DFT results

Calculations on GeNdRe in P4/nmm with PBEsol yield a V/N of 20.1 Å^3/atom.

With r2SCAN, we obtain for Mg4ZnSiAl4 in Pmmm (1 + 1 superlattice) a V/N of 18.0 Å^3/atom.

With r²SCAN+D3(BJ), we obtain for HfSe$_{2}$Te$_{2}$Zr in P-3m1 (2 + 2 superlattice) a V/N of 28.1 Å^3/atom.

Calculations on AuLaO$_{3}$ in Ama2 with PBEsol yield a V/N of 14.8 Å^3/atom. In the lab, AuLaO3 (Pbcm) shows a volume of 15.02 Å³/atom (diffraction).

With PET-OMat-S (machine-learned potential), we obtain for Mg2YGe2 in I4/mmm a V/N of 21.4 Å^3/atom.

With HSE06, we obtain for Lu2TaNbO8 in C2 (1 + 1 superlattice) a V/N of 11.9 Å^3/atom.

With PET-OMat-S (machine-learned potential), we obtain for Mg$_{2}$Pb$_{2}$Se$_{3}$Sn$_{2}$Te$_{3}$ in Pc (2 + 2 superlattice) a V/N of 29.4 Å^3/atom.

With PBEsol, we obtain for PSb$_{2}$Y$_{3}$ in I4/mmm a V/N of 26.4 Å^3/atom.

With r2SCAN, we obtain for IrPt$_{5}$W$_{2}$ in Amm2 a V/N of 15.2 Å^3/atom.

Calculations on Ag$_{2}$CuMgSc$_{4}$ in Amm2 (1 + 1 superlattice) with r2SCAN yield a V/N of 19.9 Å^3/atom.

With r2SCAN, we obtain for CaHMgSb in P-6m2 a V/N of 20.8 Å^3/atom.

With r2SCAN, we obtain for AsIrLaRuSi in P4mm (2 + 2 superlattice) a V/N of 18.1 Å^3/atom.

With EAM (force field), we obtain for A15 AuTa$_{3}$ a V/N of 18.9 Å^3/atom. When AuTa3 (Pm-3n) is measured, the volume is 17.78 Å³/atom (diffraction).

Calculations on WNi3 in P4/mmm with OFR2 yield a V/N of 11.7 Å^3/atom.

With r2SCAN, we obtain for AgBaBi$_{2}$Pd in P4/nmm a V/N of 27.8 Å^3/atom.

Calculations on CuFeNb$_{4}$ in P4/nbm (1 + 1 superlattice) with r2SCAN yield a V/N of 15.7 Å^3/atom.

Calculations on Ag$_{2}$Ge$_{3}$Pd$_{2}$Sr$_{2}$Zn in P-4m2 (1 + 1 superlattice) with PBEsol yield a V/N of 20.1 Å^3/atom.

With PET-OMat-S (machine-learned potential), we obtain for As$_{2}$MnP$_{2}$Ru in P2 (2 + 2 superlattice) a V/N of 15.2 Å^3/atom.

Calculations on BiLiSrTe$_{3}$ in P2$_{1}$/m with PET-OMAD-S (machine-learned potential) yield a V/N of 31.9 Å^3/atom.

With PBEsol, we obtain for Sc2IrNi in Fm-3m a V/N of 15.8 Å^3/atom.

Calculations on LuCuSi in P63/mmc with r2SCAN yield a V/N of 17.4 Å^3/atom. As measured, LuCuSi (P63/mmc) has a volume of 17.33 Å³/atom (diffraction).

Calculations on Pd$_{3}$Sc$_{2}$Y in P4/mmm with rMS-RPBEl yield a V/N of 19.3 Å^3/atom.

With SevenNet-l3i5 (machine-learned potential), we obtain for MgLuAu2Zn2 in P-3m1 a V/N of 19.1 Å^3/atom.

With r2SCAN, we obtain for Au$_{2}$BiIn$_{2}$ in P-3m1 a V/N of 25.2 Å^3/atom.

Calculations on Zr8NiPtGa2 in P422 with r2SCAN yield a V/N of 19.9 Å^3/atom.

With r2SCAN, we obtain for BaBiN$_{3}$ in Pm-3m a V/N of 16.8 Å^3/atom.

Calculations on ordered CdS0.25Se0.25Te0.5 in I-4, no. 82 with PBEsol yield a V/N of 29.8 Å^3/atom.

Calculations on S$_{4}$SnTi in P-4m2 (2 + 2 superlattice) with PBEsol yield a V/N of 21.1 Å^3/atom.

Calculations on MnP-type RhSi with PBEsol yield a V/N of 13.5 Å^3/atom. Experiment gives RhSi (P21/c) a volume of 13.04 Å³/atom (diffraction).

With HSE06, we obtain for CsK2Au3As2 in R-3m a V/N of 29.9 Å^3/atom.

Calculations on Bi$_{4}$Co$_{2}$LaY in P4/nmm (2 + 2 superlattice) with MACE-MPA-0 (machine-learned potential) yield a V/N of 25.1 Å^3/atom.

Calculations on B$_{2}$W in R-3m with MACE-MPA-0 (machine-learned potential) yield a V/N of 9.3 Å^3/atom. In experiments on B2W (P6/mmm), the volume is 8.03 Å³/atom (diffraction).